- greenockite (CdS): r2SCAN volume per atom 25.5 Å³/atom [observed: volume 25.12 Å³/atom (diffraction)]
- AuSbCl2I2 in P3m1, trigonal, at 3 gigapascals: PBE+D4 volume per atom 27.2 Å³/atom
- ordered MgS0.5Se0.5 in R3m, rhombohedral: PET-OMat-S (machine-learned potential) volume per atom 25.0 Å³/atom
- BiNb2SbS4 in P-3m1, trigonal: PBE volume per atom 21.6 Å³/atom
- Li3VO4 in Pmn21, orthorhombic: PBE volume per atom 10.9 Å³/atom [observed: volume 10.65 Å³/atom (diffraction)]
- ZrRuGe2Si2 in C2, monoclinic, -3% uniaxial deformation along [010]: MACE-MPA-0 (machine-learned potential) volume per atom 15.5 Å³/atom
- HfZrO4 in P21: MACE-MPA-0+D3(BJ) (machine-learned potential) volume per atom 11.8 Å³/atom
- B2 MgSc in Pm-3m: r2SCAN volume per atom 23.3 Å³/atom
- ordered In0.75Ga0.25P in P-43m, cubic, -1.2% uniaxial deformation along [110]: PBEsol volume per atom 23.8 Å³/atom
- ScAlO3 in R3m, rhombohedral: PBEsol volume per atom 10.4 Å³/atom [observed: ScAlO3 (Pnma): volume 9.30 Å³/atom (diffraction)]
- SrFe2ZrO6 in P4/mmm, tetragonal, at 12 gigapascals: PBEsol volume per atom 9.7 Å³/atom
- CoAuSi2 in Pmn21, orthorhombic: PET-OMat-S (machine-learned potential) volume per atom 14.4 Å³/atom